With MACE-MPA-0 (machine-learned potential), we obtain for gamma-iron (remark: not the ground state) a cell volume per atom of 10.3 A^3/atom. Experiment gives Fe (Fm-3m) a volume of 11.58 Å³/atom (diffraction).

With HSE06@PBE, we obtain for a two-dimensional structure of calcium chloride (CaCl2) (+3% in-plane uniaxial strain perpendicular to the shortest lattice vector, other dimensions fixed) a VBM depth below vacuum of 9.10 eV.

Calculations on GeSi2O6 (C222) (+0.5% biaxial strain in the (001) plane) with PET-OMat-S (machine-learned potential) yield an elastic strain energy of 0.276 meV/atom and an average in-plane stress (tensile positive) of 0.594 GPa.

With PET-OMAD-S (machine-learned potential), we obtain for InGaAlN3 (Cm, No. 8) (shear strain of +1.12% between the [001] and [010] directions) an elastic strain energy of 0.423 meV/atom and a shear stress of 0.982 GPa.

With DFT (LDA), we obtain for RbFeCl3 (P63/mmc, No. 194) ((0001) in-plane biaxial strain of -1%) a magnetization M of 0.80 μB per atom.

With DFT-PBE, we obtain for Ge5STe4 (I4/mmm) a lattice constant a of 4.189 Å, a length of lattice vector c of 29.51 Å, a ρ of 5.809 g/cm^3 and a mean nearest-neighbour (NN) spacing of 2.847 Å.

With WC, we obtain for ordered Sn0.125Si0.875 (Pmm2, No. 25) (at 2 GPa) a cell volume per atom of 21.1 A^3/atom.

Calculations on 6H-SiC (P63mc) with MACE-MPA-0 (machine-learned potential) yield a cell volume per atom of 10.6 A^3/atom. Experiment gives it a volume of 10.36 Å³/atom (6-layer polytype, diffraction).

Calculations on alpha-tin (Fd-3m, No. 227) with DFT-PBE yield a cell volume per atom of 36.8 A^3/atom. Measurements on Sn (Fd-3m) find a volume of 34.19 Å³/atom (diffraction).

Calculations on CaBi2SnO6 (R-3, No. 148) ((0001) in-plane biaxial strain of -1.5%) with DFT-PBE yield an out-of-plane strain ε⊥ for the (0001) orientation of 0.710 %.

With DFT-PBE, we obtain for PdNiSi (F-43m, No. 216) (remark: without LO-TO splitting) a highest phonon wavenumber at q = 0 (without LO–TO splitting) of 279 cm⁻¹.

Calculations on CsCl-type SiRu (Pm-3m, No. 221) (at 3 GPa) with LAK yield a cell volume per atom of 12.5 A^3/atom.

Calculations on rutile titanium dioxide (P42/mnm, No. 136) (+1.5% biaxial (001) strain at constant perpendicular cell length) with DFT-PBE yield an elastic strain energy of 6.265 meV/atom and an average in-plane stress (tensile positive) of 5.918 GPa.

With DFT-PBE, we obtain for InGa4As2Sb3 (I-4m2) a calculated electronic band gap of 0.00 eV.

With SevenNet-0 (machine-learned potential), we obtain for Sc2Al2C2Sn (R3m, No. 160) a C44 of 22.60 GPa.

With PET-OMat-S+D3(BJ) (machine-learned potential), we obtain for yttrium tantalate (YTaO4) (P21, No. 4) ((001) in-plane biaxial strain of +2.4%) a cell volume per atom of 12.2 A^3/atom. When unstrained YTaO4 (P2/c) is measured, the volume is 12.21 Å³/atom (diffraction).